DFT results

compound, symmetry, system, functional, remark, result, experiment
VWTe4, -, "two-dimensional (2D) nanosheet, at the lattice parameters of TaWTe4", PBEsol, -, magnetization M 0.1 μB per atom, -
tetragonal CaFCl, No. 129, "(001) biaxial strain, ε = -0.75%", r²SCAN+D3(BJ), -, mean atomic volume 17 Å³/atom, unstrained CaFCl (P4/nmm): volume 17.23 Å³/atom (diffraction)
rhombohedral Li2TaNbO6, No. 146, uniaxially strained by +1% along [0001], PBEsol, -, electron effective mass m* 1.21 m_0, -
rhombohedral Ga2CS, No. 166, -, PBEsol, -, mean atomic volume 13 Å³/atom, -
monoclinic Sn7Si, No. 8, "(001) biaxial strain, ε = +1.5%", PET-MAD-S 1.6 (machine-learned potential), -, E(ε) − E(0) 3.679 meV per atom; mean biaxial stress (tension positive) 1.141 GPa, -
trigonal WSnSe2Te2, No. 156, -, r²SCAN, doubtful: it includes the strain energy of another functional's geometry, formation energy from the elements -0.1 eV atom⁻¹, -
cubic CaLaFe2O6, No. 225, -, MACE-MPA-0 (machine-learned potential), -, vL (polycrystal) 7.075 km/s; shear sound speed (polycrystalline) 3.926 km/s; Debye temperature from elastic constants 570.9 K, -
orthorhombic InAlSb2, No. 31, -, SevenNet-l3i5+D3(BJ) (machine-learned potential), -, mean atomic volume 32 Å³/atom, -
monoclinic NbPtSe4, No. 10, at p = 1 GPa, r²SCAN+rVV10, -, mean atomic volume 22 Å³/atom, -
tetragonal EuZnSi2, No. 141, -, PBE+U, -, cell length a 4.191 angstrom; cell length c 36.07 angstrom, -
Si5Ge3, P-43m, -0.75% uniaxial strain along [110], r²SCAN, without LO-TO splitting, highest-frequency Γ mode without LO–TO splitting 477 cm^-1, -
rhombohedral CdZnO2, No. 160, "(0001) biaxial strain, ε = +2%", PBE, -, perpendicular strain ε⊥ along the (0001) normal -1.640 %, -
rhombohedral Li2GeWO6, No. 148, "(10-10) biaxial strain, ε = +2.4%", optB86b-vdW, -, "calculated direct gap Eg,dir 2.773 eV", -
BaTiO3, Amm2, -2.4% biaxial strain in the (001) plane, PBE, -, mean atomic volume 13 Å³/atom, unstrained BaTiO3 (Amm2): volume 12.87 Å³/atom (diffraction)
monoclinic Nb3TiS8, No. 12, -, SevenNet-l3i5 (machine-learned potential), -, mean atomic volume 20 Å³/atom, -
hcp platinum, No. 194, -, PW91, -, DOS within ~0.2 eV of EF 1.925 states/eV per atom; average Fermi velocity 3.661 10⁵ m/s, -
orthorhombic SnSi2CGe2, No. 44, -, PBEsol, -, formation energy from the elements 0.4 eV atom⁻¹, -
Ga6Se5S, -, two-dimensional (2D) nanosheet, LDA, -, electron affinity 4.0 eV, -
trigonal Rb2Fe2Si2O7, No. 162, -, PBE+U, -, mean atomic volume 13 Å³/atom, -
cubic Li3Cd, No. 225, -, PBE+D4, -, mean atomic volume 18 Å³/atom, -
hexagonal GeTe (germanium telluride), No. 194, -, PBE, -, mean atomic volume 28 Å³/atom, GeTe (Fm-3m): volume 27.27 Å³/atom (diffraction)
orthorhombic TaSiCSn, No. 25, at p = 2.5 GPa, PBEsol, -, mean atomic volume 16 Å³/atom, -
tetragonal Al2GaBAs4, No. 111, -, r²SCAN+rVV10, -, electron effective mass m* 0.22 m_0, -
orthorhombic Ce4AuPdCu2, No. 47, at p = 4 GPa, revPBE, -, DOS within ~0.2 eV of EF 2.043 states/eV per atom, -